Simulation summary

We ran r2SCAN+D3(BJ) on Sr2SnI6 (space group C2/m) (-1.5% biaxial strain in the (001) plane) and found that its lattice constant a is 19.17 angstrom, its b-axis length is 4.608 angstrom, its lattice parameter c is 9.019 angstrom, its theoretical density is 4.445 g/cm³, its average nearest-neighbor distance is 3.224 angstrom and its min. I–1NN distance is 3.183 angstrom.
We ran DFT-r2SCAN on beta-Ga2Se3 (space group Cc) (+4.5% biaxial strain in the (010) plane) and found that its lattice constant a is 7.026 angstrom, its b-axis length is 11.59 angstrom, its lattice parameter c is 6.995 angstrom, its theoretical density is 4.633 g/cm³, its average nearest-neighbor distance is 2.399 angstrom and its min. Se–1NN distance is 2.352 angstrom. Experimentally, Ga2Se3 (Cc) has a = 6.661, b = 11.652, c = 6.649 Å (X-ray powder diffraction, on the paper's own axes).
We ran DFT-r2SCAN on TaPt2Ni (space group I4/mmm) and found that its lattice constant a is 3.853 angstrom, its lattice parameter c is 7.799 angstrom, its theoretical density is 18.06 g/cm³ and its average nearest-neighbor distance is 2.725 angstrom.
When SnS (space group Cmc21) is calculated with r2SCAN+rVV10, the lattice constant a is 3.980 angstrom, the b-axis length is 11.48 angstrom, the lattice parameter c is 4.326 angstrom, the theoretical density is 5.068 g/cm³, the average nearest-neighbor distance is 2.608 angstrom and the min. S–1NN distance is 2.608 angstrom. As measured, SnS (Pnma) has a density of 5.27 g/cm³.
When CaMnF6 (space group R-3) (+1.5% biaxial strain in the (0001) plane) is calculated with DFT-HSE06 (remark: doubtful: two programs disagree under PBEsol), the lattice constant a is 5.637 angstrom and the lattice parameter c is 13.97 angstrom. Experiment gives unstrained CaMnF6 (LiSbF6 type, R-3) a = 5.21, c = 14.13 Å.
We ran DFT-PBEsol on IrSbTe (space group Pmn21) and found that its lattice constant a is 4.058 angstrom, its b-axis length is 5.269 angstrom, its lattice parameter c is 6.398 angstrom, its theoretical density is 10.72 g/cm³, its average nearest-neighbor distance is 2.620 angstrom and its avg. distance from Sb to its 4 NNs is 2.688 angstrom. When IrSbTe (pyrite type, P213) is measured, the density is 11.2 g/cm³ (298 K, ordered, X-ray density).
When mercury monoxide (space group P3221) is calculated with rev-vdW-DF2 (remark: doubtful), the lattice constant a is 3.624 angstrom, the lattice parameter c is 8.780 angstrom and the average nearest-neighbor distance is 2.080 angstrom. Measurements on HgO (P3221) find a = 3.577, c = 8.681 Å (diffraction).
We ran DFT-r2SCAN on germanium(IV) oxide (space group Ima2) (remark: doubtful: two programs disagree under PBEsol) and found that its lattice constant a is 10.90 angstrom, its b-axis length is 8.323 angstrom, its average nearest-neighbor distance is 1.736 angstrom, its min. Ge–1NN distance is 1.727 angstrom and its distance from Ge to its farthest first-shell neighbor is 1.751 angstrom.